Calculated properties

Calculations on monoclinic Sn2Ge2SeS2Te in Pm (-0.8% uniaxial strain along [001]) with rev-vdW-DF2 yield an electron effective mass of 0.49 electron masses.
Calculations on hexagonal KYMn2O6 in P-6m2 with SevenNet-l3i5 (machine-learned potential) yield a volume of 12.3 Å³ per atom.
With DFT (LDA), we obtain for hexagonal GaBNSb in P-6m2 (remark: doubtful) a density of states within about 0.2 eV of the Fermi level of 0.012 states/eV per atom.
Calculations on hexagonal Ti3Co3Ge2Si in P-62m (-0.5% biaxial strain in the (0001) plane) with DFT (LDA) (remark: doubtful: the average over energy may be far from the value at the Fermi level itself, and can even change the other way) yield a density of states within about 0.2 eV of the Fermi level of 0.885 states/eV per atom.
Calculations on trigonal InGa3Te2Se2 in P3m1 (-2.4% biaxial strain in the (0001) plane) with PBE+D3(BJ) (remark: without LO-TO splitting) yield a highest zone-center phonon of 298 cm⁻¹.
With DFT-HSE06, we obtain for GaAl2P3 in P3m1 (on the lattice of InAl2P3) a calculated band gap of 2.39 eV.
With DFT (LDA), we obtain for hexagonal AlBNAs in P-6m2 a hole mass (harmonic mean over directions) of 0.210 m_e, a shear modulus (Hill average) of 47.79 GPa, a Young's modulus (Hill average) of 119.5 GPa, an elastic constant C11 of 406.3 GPa and an elastic constant C12 of 139.3 GPa.
With PET-OMAD-S+D3(BJ) (machine-learned potential), we obtain for trigonal In3GaTe2Se2 in P3m1 (+1.6% biaxial strain in the (0001) plane) an energy relative to the unstrained cell of 3.385 meV/atom and a mean in-plane stress, positive in tension of 1.114 GPa.
Calculations on ZnSnO3 in R32 (-2.4% biaxial strain in the (0001) plane) with DFT (LDA) yield a calculated band gap of 0.88 eV. As measured, unstrained ZnSnO3 (R-3) has a band gap of 3.7 eV (powder, optical absorption).
With DFT-PBE, we obtain for tetragonal In2WO6 in P42/mnm (+2% biaxial strain in the (001) plane, other dimensions held) a calculated smallest direct gap of 1.406 eV.
Calculations on orthorhombic HfZrTi2N4 in Fmmm with LAK (remark: doubtful: it includes the strain energy of another functional's geometry) yield an energy relative to the I-4m2 order of 6.512 meV/atom.
Calculations on γ-Si3N4 in Fd-3m (+2.4% biaxial strain in the (001) plane) with DFT-PBEsol yield an electron effective mass of 0.38 electron masses. Experimentally, Si3N4 (amorphous) has an electron mass of 0.5 m_e (film, approximate value).
Calculations on In3Ga2As5 in I-4m2 (-1.5% biaxial strain in the (100) plane) with LAK yield an energy relative to the unstrained cell of 4.860 meV/atom and a mean in-plane stress, positive in tension of -1.815 GPa.
Calculations on trigonal Nb2SSe2Te in P3m1 (P3m1 order with 19% unlike pairs) with MACE-MPA-0 (machine-learned potential) (remark: doubtful: it includes the strain energy of another functional's geometry) yield an energy relative to the P3m1 order with 8% unlike pairs of -0.534 meV/atom.
Calculations on xifengite (Fe5Si3) (-3.6% biaxial strain in the (0001) plane, other dimensions held) with DFT-r2SCAN yield a magnetic moment of 0.99 μB per atom. As measured, unstrained Fe5Si3 (D8_8 (Mn5Si3 type), P63/mcm) has a saturation moment per atom of 0.606 μB (0 K).
Calculations on monoclinic Zn3HgSe4 in Pm (-0.5% biaxial strain in the (010) plane) with DFT-PBEsol yield a volume of 23.8 Å³ per atom.